Simulation summary

crystal, space group, case, functional, remark, result, experiment
D022 VAl3, I4/mmm, -, MACE-MPA-0 (machine-learned potential), -, elastic constant C44 100.3 GPa; Poisson's ratio (Hill average) 0.229; longitudinal speed of sound in a polycrystal 7.707 km/s; transverse speed of sound in a polycrystal 4.568 km/s; elastic Debye temperature 621.6 K, -
rhombohedral Mg4Zn3O7, No. 166, -, rigid-ion Morse (force field), -, elastic constant C44 102.0 GPa; Poisson's ratio (Hill average) 0.251; longitudinal speed of sound in a polycrystal 7.854 km/s; transverse speed of sound in a polycrystal 4.528 km/s; elastic Debye temperature 711.2 K, -
tetragonal MnCoNi6, No. 123, -, SevenNet-0 (machine-learned potential), -, elastic constant C44 86.05 GPa; Poisson's ratio (Hill average) 0.343; longitudinal speed of sound in a polycrystal 5.547 km/s; transverse speed of sound in a polycrystal 2.714 km/s; elastic Debye temperature 407.6 K, -
hexagonal NbCo6Ge6, No. 191, -, MACE-MPA-0 (machine-learned potential), -, elastic constant C44 60.83 GPa; Poisson's ratio (Hill average) 0.309; longitudinal speed of sound in a polycrystal 5.704 km/s; transverse speed of sound in a polycrystal 2.996 km/s; elastic Debye temperature 422.8 K, -
body-centered cubic Ta, -, -, vdW-DF-cx, -, elastic constant C44 81.36 GPa, C44 = 82.5 GPa (single crystal)
B2 NiMn, No. 221, -, PET-OMat-S (machine-learned potential), -, elastic constant C44 98.51 GPa; Poisson's ratio (Hill average) 0.362, -
rhombohedral Y3InN4, No. 166, -, SevenNet-0 (machine-learned potential), -, elastic constant C44 54.34 GPa; Poisson's ratio (Hill average) 0.311; longitudinal speed of sound in a polycrystal 5.919 km/s; transverse speed of sound in a polycrystal 3.102 km/s; elastic Debye temperature 424.5 K, -
LuAl3C3, P63/mmc, -, PET-MAD-S 1.6 (machine-learned potential), -, elastic constant C44 151.1 GPa; Poisson's ratio (Hill average) 0.144; longitudinal speed of sound in a polycrystal 7.657 km/s; transverse speed of sound in a polycrystal 4.938 km/s; elastic Debye temperature 703.5 K, -
Mg2Zn2Se3Te, P3m1, -, PET-MAD-S 1.6 (machine-learned potential), -, elastic constant C44 15.81 GPa; Poisson's ratio (Hill average) 0.316; longitudinal speed of sound in a polycrystal 4.168 km/s; transverse speed of sound in a polycrystal 2.163 km/s; elastic Debye temperature 243.1 K, -
rhombohedral ordered Sn0.2Ge0.7Si0.1, No. 160, -, PBE, -, elastic constant C44 33.45 GPa; Poisson's ratio (Hill average) 0.224; Vickers hardness (empirical estimate) 5.474 GPa; longitudinal speed of sound in a polycrystal 4.548 km/s; transverse speed of sound in a polycrystal 2.713 km/s; elastic Debye temperature 301.4 K, -
hexagonal YOs3AlSi, No. 194, -, MACE-MPA-0 (machine-learned potential), -, elastic constant C44 78.24 GPa, -
cubic YS, No. 225, in the ScS lattice, PBEsol, -, elastic constant C44 24.81 GPa; Poisson's ratio (Hill average) 0.339, "unstrained YS (NaCl type, Fm-3m): Poisson's ratio = 0.284 (polycrystal)"
trigonal Cd5PbSe6, No. 164, -, PET-OMAD-S (machine-learned potential), -, elastic constant C44 32.85 GPa, -
tetragonal ordered InP0.5Sb0.5, No. 115, -, PBE, doubtful, elastic constant C44 29.24 GPa; Poisson's ratio (Hill average) 0.297; Vickers hardness (empirical estimate) 3.235 GPa; longitudinal speed of sound in a polycrystal 3.824 km/s; transverse speed of sound in a polycrystal 2.053 km/s; elastic Debye temperature 216.7 K, -
tetragonal ordered CdSe0.2Te0.8, No. 82, -, PET-OMat-S+D3(BJ) (machine-learned potential), -, elastic constant C44 18.16 GPa, -
tetragonal CeFeRuP2, No. 119, -, PET-OMat-S (machine-learned potential), -, elastic constant C44 94.15 GPa, -
trigonal Cd4S2SeTe, No. 156, -, Stillinger-Weber (force field), -, elastic constant C44 29.03 GPa; Poisson's ratio (Hill average) 0.259; longitudinal speed of sound in a polycrystal 4.159 km/s; transverse speed of sound in a polycrystal 2.371 km/s; elastic Debye temperature 259.6 K, -
RhCuAl3, P-3m1, -, SevenNet-l3i5 (machine-learned potential), -, elastic constant C44 32.51 GPa; Poisson's ratio (Hill average) 0.359; longitudinal speed of sound in a polycrystal 5.842 km/s; transverse speed of sound in a polycrystal 2.739 km/s; elastic Debye temperature 368.5 K, -
rhombohedral PbCaF4, No. 166, -, PET-MAD-S 1.6+D3(BJ) (machine-learned potential), -, elastic constant C44 34.38 GPa; Poisson's ratio (Hill average) 0.332; longitudinal speed of sound in a polycrystal 4.516 km/s; transverse speed of sound in a polycrystal 2.264 km/s; elastic Debye temperature 304.6 K, -
Ga3P2Sb, P3m1, -, PBEsol, -, elastic constant C44 36.14 GPa; Poisson's ratio (Hill average) 0.262; Vickers hardness (empirical estimate) 5.865 GPa; longitudinal speed of sound in a polycrystal 5.024 km/s; transverse speed of sound in a polycrystal 2.853 km/s; elastic Debye temperature 333.1 K, -
trigonal ordered CuCl0.75Br0.25, No. 156, -, PET-MAD-S 1.6 (machine-learned potential), -, elastic constant C44 8.30 GPa; Poisson's ratio (Hill average) 0.415; longitudinal speed of sound in a polycrystal 3.959 km/s; transverse speed of sound in a polycrystal 1.508 km/s; elastic Debye temperature 187.7 K, -
cubic Rh2Sb, No. 225, -, optB86b-vdW, -, elastic constant C44 48.16 GPa; Poisson's ratio (Hill average) 0.360; longitudinal speed of sound in a polycrystal 4.896 km/s; transverse speed of sound in a polycrystal 2.289 km/s; elastic Debye temperature 292.5 K, -
In2BPAs2, I-4m2, -, PET-OMat-S+D3(BJ) (machine-learned potential), -, elastic constant C44 40.30 GPa; Poisson's ratio (Hill average) 0.303; Vickers hardness (empirical estimate) 4.968 GPa; longitudinal speed of sound in a polycrystal 4.691 km/s; transverse speed of sound in a polycrystal 2.493 km/s; elastic Debye temperature 295.9 K, -
Pt, -, -, LAK, -, elastic constant C44 33.97 GPa; Poisson's ratio (Hill average) 0.427; longitudinal speed of sound in a polycrystal 3.523 km/s; transverse speed of sound in a polycrystal 1.259 km/s; elastic Debye temperature 168.7 K, "C44 = 77 GPa (extrapolated to 0 K), Poisson's ratio = 0.38 (293 K), longitudinal speed of sound = 3.96 km/s (polycrystal, 293 K), transverse speed of sound = 1.67 km/s (298 K), Debye temperature = 225 K (fcc, 298 K)"
cubic LiTaRu2, No. 225, in the LiWRu2 lattice, PBE, -, elastic constant C44 71.28 GPa; Poisson's ratio (Hill average) 0.351; longitudinal speed of sound in a polycrystal 5.236 km/s; transverse speed of sound in a polycrystal 2.506 km/s; elastic Debye temperature 350.1 K, -
cubic MoC, -, -, PBE, -, elastic constant C44 118.4 GPa; Poisson's ratio (Hill average) 0.293; longitudinal speed of sound in a polycrystal 7.975 km/s; transverse speed of sound in a polycrystal 4.312 km/s; elastic Debye temperature 656.7 K, MoC (hexagonal): Poisson's ratio = 0.204; MoC (phase not stated): Debye temperature = 620 K
β′-CdAg, -, -, r2SCAN, -, elastic constant C44 52.32 GPa; Poisson's ratio (Hill average) 0.391, -
hexagonal Ni2Ag2CdGe, No. 187, -, PET-OMat-S (machine-learned potential), -, elastic constant C44 21.64 GPa; Poisson's ratio (Hill average) 0.373; longitudinal speed of sound in a polycrystal 4.064 km/s; transverse speed of sound in a polycrystal 1.829 km/s; elastic Debye temperature 246.9 K, -
GeC3, P-4m2, -, PET-OMAD-S (machine-learned potential), -, elastic constant C44 246.5 GPa; Poisson's ratio (Hill average) 0.170; Vickers hardness (empirical estimate) 33.62 GPa; longitudinal speed of sound in a polycrystal 10.29 km/s; transverse speed of sound in a polycrystal 6.486 km/s; elastic Debye temperature 1040 K, -
trigonal ordered In0.5Ga0.5Sb, No. 156, -, SevenNet-l3i5 (machine-learned potential), -, elastic constant C44 12.14 GPa; Poisson's ratio (Hill average) 0.315; Vickers hardness (empirical estimate) 2.184 GPa; longitudinal speed of sound in a polycrystal 3.170 km/s; transverse speed of sound in a polycrystal 1.648 km/s; elastic Debye temperature 170.5 K, -
Cd2SeTe, P-4m2, -, Stillinger-Weber (force field), -, elastic constant C44 28.75 GPa; Poisson's ratio (Hill average) 0.281; longitudinal speed of sound in a polycrystal 3.702 km/s; transverse speed of sound in a polycrystal 2.044 km/s; elastic Debye temperature 216.5 K, -
Pd, -, -, r2SCAN, -, elastic constant C44 62.17 GPa; Poisson's ratio (Hill average) 0.397; longitudinal speed of sound in a polycrystal 4.548 km/s; transverse speed of sound in a polycrystal 1.880 km/s; elastic Debye temperature 257.1 K, "C44 = 71.7 GPa (single crystal), Poisson's ratio = 0.39 (polycrystal, 295 K), longitudinal speed of sound = 4540 m/s (fcc, 293 K), transverse speed of sound = 1900 m/s, or 1.9 km/s (fcc), Debye temperature = 274 K (bulk value)"